First-principles data

Within DFT (r2SCAN), Sc2InN3 in P-3m1 is found to have a wavenumber of the lowest-lying optical phonon at the Brillouin zone centre (negative if imaginary) of 123.5 cm⁻¹, an average high-frequency dielectric constant of 8.377, an orientationally averaged refractive index in the long-wavelength limit of 2.894 and a birefringence n_∥ − n_⊥ relative to the optic axis of -0.049.
C14 ZrOs₂ ((0001) in-plane biaxial strain of +2.4%, no out-of-plane cell relaxation) was studied in LAK, where its density of states N(E) averaged over approximately E_F ± 0.4 eV equals 0.896 states/eV per atom.
Within HSE06+D3(BJ), α-Al₂O₃ is found to have a computed minimum direct band gap of 7.994 eV. As measured, it has a band gap of 9.0 eV (α (corundum), approximate value).
monoclinic Sn₃GeSe₄ in Cm was studied in rev-vdW-DF2, where its ⟨d_NN⟩ (Se site, 4-fold coordination) equals 2.879 angstrom.
chalcopyrite LiInTe2 in I-42d (+1.5% biaxial strain in the (001) plane) was studied in DFT-PBE, where its energy relative to the unstrained structure equals 1.020 meV/atom and its mean biaxial stress (tension positive) equals 0.372 GPa.
monoclinic In₂GaAlAs₄ in Pm was studied in PET-OMAD-S (machine-learned potential), where its formation energy per atom equals -0.27 eV/atom.
orthorhombic CdSSe₄ in Pmn2₁ was studied in DFT-PBEsol, where its formation energy per atom equals 0.01 eV/atom.
Pb2FeNbO6 in P4/mmm (+0.8% biaxial strain in the (001) plane) was studied in MACE-MPA-0 (machine-learned potential), where its energy relative to the unstrained structure equals 1.510 meV/atom and its mean biaxial stress (tension positive) equals 2.229 GPa.
orthorhombic KNiHfF₇ in Cmcm was studied in PBE+U, where its magnetic moment per atom equals 0.20 Bohr magnetons per atom.
LiScTe4 in P21/c (+2.25% shear strain between [010] and [001]) was studied in DFT-PBEsol, where its mean nearest-neighbour (NN) spacing equals 2.817 angstrom, its shortest Li–neighbor distance in the first coordination shell equals 2.860 angstrom and its longest center-to-vertex distance in the Li coordination polyhedron equals 2.954 angstrom.
coccinite (HgI₂) was studied in PBEsol+D3(BJ), where its m_h* (harmonic average over directions) equals 0.334 m0. When HgI2 (phase not stated) is measured, the hole mass is 1.55 m_e (along c, polaron mass, at 5 K or lower, cyclotron resonance).
monoclinic SnSi₂O₆ in C2 ((100) in-plane biaxial strain of +2.4%, no out-of-plane cell relaxation) was studied in revPBE+D3(BJ), where its m_h* (harmonic average over directions) equals 3.028 m0, its energy relative to the unstrained structure equals 4.507 meV/atom and its mean biaxial stress (tension positive) equals 2.049 GPa.
Within DFT-PBEsol, CuMnO2 in P-1 (+4.5% biaxial strain in the (001) plane) is found to have a unit cell dimension a of 2.973 angstrom, a lattice constant b of 3.223 angstrom, a unit-cell parameter c of 5.738 angstrom, a volumetric mass density of 5.253 g/cm^3, a mean nearest-neighbour (NN) spacing of 1.843 angstrom and a shortest Mn–neighbor distance in the first coordination shell of 1.931 angstrom. As measured, CuMnO2 (P-1) has a = 2.88 Å (2 K, neutron powder diffraction, on the paper's own axes). As measured, unstrained CuMnO2 (crednerite, C2/m) has a density of 5.3 g/cm³.
Within SevenNet-l3i5 (machine-learned potential), tetragonal MnCoPd₃Pt₃ in P-4m2 is found to have an elastic constant C44 of 102.1 GPa, a VRH Poisson's ratio of 0.326, a longitudinal wave velocity of the polycrystalline aggregate of 4.558 km/s, a transverse sound velocity v_t of the polycrystalline aggregate of 2.314 km/s and an elastic Debye temperature θ_D of 313.0 K.
Within DFT-PBEsol, cubic Co in Fm-3m is found to have a density of states N(E) averaged over approximately E_F ± 0.2 eV of 1.144 states/eV per atom, a Fermi-surface average of v_F of 3.740 10⁵ m/s, a spin polarization around the Fermi energy of -73.56 %, a G_VRH of 115.6 GPa, an aggregate Young's modulus Y (VRH) of 298.9 GPa and an elastic constant C11 of 331.8 GPa. In experiments on Co (Fm-3m), the Young's modulus is 199.7 GPa (β (fcc), 298 K) and the C11 is 225 GPa (298 K). In experiments on Co (P63/mmc), the shear modulus is 79.3 GPa.
Within EAM (force field), Co2PtCu in Cm is found to have a G_VRH of 54.80 GPa, an aggregate Young's modulus Y (VRH) of 149.4 GPa, a VRH Poisson's ratio of 0.363, a longitudinal wave velocity of the polycrystalline aggregate of 4.398 km/s, a transverse sound velocity v_t of the polycrystalline aggregate of 2.040 km/s and an elastic Debye temperature θ_D of 299.9 K.
Within DFT-PBE, Pt3NiGe2Si2 in Pm (+2.4% biaxial strain in the (001) plane) is found to have a unit cell dimension a of 5.796 angstrom, a lattice constant b of 3.680 angstrom, a unit-cell parameter c of 5.897 angstrom, a volumetric mass density of 11.16 g/cm^3, a mean nearest-neighbour (NN) spacing of 2.439 angstrom and a shortest Ni–neighbor distance in the first coordination shell of 2.379 angstrom.
Within DFT (r2SCAN), PbCaZrSnO6 in F-43m (remark: doubtful: it includes the strain energy of another functional's geometry) is found to have a formation energy per atom of -2.55 eV/atom.
Within EAM (force field), β′-MgAg ((111) in-plane biaxial strain of +1.5%) is found to have an energy relative to the unstrained structure of 4.253 meV/atom and a mean biaxial stress (tension positive) of 2.245 GPa.
Within revPBE, hexagonal NiAg in P-6m2 (remark: without LO-TO splitting) is found to have a highest-frequency Γ mode without LO–TO splitting of 232 cm⁻¹.
Within DFT (r2SCAN), Mg2Cd3ZnTe6 in C222 (+0.5% uniaxial strain along [100]) is found to have an average volume per atom of 33.6 Å^3/atom.
rhombohedral RbLuSe₂ in R-3m (+1.5% uniaxial strain parallel to [0001]) was studied in DFT-PBE, where its average volume per atom equals 30.2 Å^3/atom. When unstrained RbLuSe2 (R-3m) is measured, the volume is 29.06 Å³/atom (153 K, diffraction).
trigonal Ge₃Si in P3m1 ((0001) in-plane biaxial strain of -4.5%) was studied in GFN1-xTB (tight binding), where its energy relative to the unstrained structure equals 50.81 meV/atom and its mean biaxial stress (tension positive) equals -7.759 GPa.
cubic TiNb₃Li₄ in Im-3m was studied in DFT (LDA), where its computed energy band gap equals 0.00 eV.
Within DFT (LDA), trigonal NaBSe₂ in P3m1 is found to have an average volume per atom of 20.0 Å^3/atom.
rhombohedral AuGaSTe in R3m was studied in DFT (LDA), where its computed energy band gap equals 0.00 eV.
Na2LiF3 in P-3m1 (+2% biaxial strain in the (0001) plane, other dimensions held) was studied in HSE06@PBE, where its computed minimum direct band gap equals 8.520 eV.
rhombohedral ScIn₂GaO₆ in R3 was studied in DFT (LDA), where its formation energy per atom equals -2.38 eV/atom.
cubic Cd₄SnSiO₈ in F-43m was studied in SevenNet-0+D3(BJ) (machine-learned potential), where its longitudinal wave velocity of the polycrystalline aggregate equals 5.312 km/s, its transverse sound velocity v_t of the polycrystalline aggregate equals 2.375 km/s and its elastic Debye temperature θ_D equals 338.7 K.
Within PBE0, Hg5S4Se in I-4m2 is found to have a computed energy band gap of 0.51 eV.
monoclinic ZnSnS₂ in Pm was studied in mBJ, where its computed energy band gap equals 1.19 eV.
Within GW (G0W0 from PBE), orthorhombic GeSi₃ in Imm2 is found to have a computed energy band gap of 0.82 eV.